KLi2O4V (No. 121), pressure: 2.5 GPa | r²SCAN (remark: without LO-TO splitting) | highest optical phonon frequency at Γ 842 cm-1
F6PdSc (No. 2) | r2SCAN+SOC | N(E) within ~0.2 eV of EF 0.564 states/eV per atom
PtSe4SnTe4Zr2 (No. 8) | BEEF-vdW | calculated bandgap 0.0 eV
In5AlAs3Bi3 (P3m1) | GGA-PBEsol | single-crystal elastic constant C44 15.91 GPa | VRH Poisson's ratio 0.329 | longitudinal sound velocity vl (polycrystalline) 3.275 km s⁻¹ | vt (polycrystal) 1.652 km s⁻¹ | Debye temperature ΘD from the average sound velocity 173.9 K
AgBHg2Se4 (No. 82), (001)-plane biaxial strain: +1.6% | GGA-PBEsol (remark: without LO-TO splitting) | highest optical phonon frequency at Γ 531 cm-1
CdO (No. 176) | GGA-PBEsol (remark: without LO-TO splitting) | highest optical phonon frequency at Γ 538 cm-1 [expt.: CdO (rocksalt, Fm-3m): highest zone-centre phonon 262 cm⁻¹ (infrared measurements)]
AlBiO3 (No. 38) | HSE06 | formation energy from the elements -2.1 eV atom⁻¹
In2S2Se (No. 71) | GGA-PBEsol | V/N 24 Å3/atom
GaMnO8P2 (No. 5) | BEEF-vdW (remark: doubtful) | conduction-band effective mass 6.61 m0
In2Ga2AlSb5 (R3m) | GGA-PBEsol | polycrystalline shear modulus in the Voigt-Reuss-Hill approximation 24.39 GPa | Hill-averaged Young's modulus 62.46 GPa | single-crystal elastic constant C11 82.78 GPa | single-crystal elastic constant C12 32.01 GPa | single-crystal elastic constant C13 26.57 GPa | single-crystal elastic constant C33 91.23 GPa
Al3NP2 (No. 115) | r²SCAN (remark: doubtful) | lattice thermal conductivity in the c direction at 300 K 21.11 W m⁻¹ K⁻¹
Cu2FeIn4 (No. 139) | optB86b-vdW (remark: not the ground state; doubtful: it includes the strain energy of another functional's geometry) | formation energy from the elements 0.1 eV atom⁻¹
Ba3O9SnZr2 (No. 164) | GGA-PBEsol (remark: doubtful: two programs disagree under PBEsol) | static dielectric constant κ 36
GeNa2PbS4 (No. 121) | r²SCAN (remark: doubtful) | conduction-band effective mass 0.75 m0
CdN2W (No. 194) | HSE06 | N(E) within ~0.2 eV of EF 0.071 states/eV per atom
wurtzite SeZn, uniaxial strain ∥ [11-20]: -0.5% | HSE06 | calculated minimum direct energy gap 2.449 eV [expt.: unstrained SeZn (wurtzite, P63mc): band gap 2.8 eV (0 K, direct)]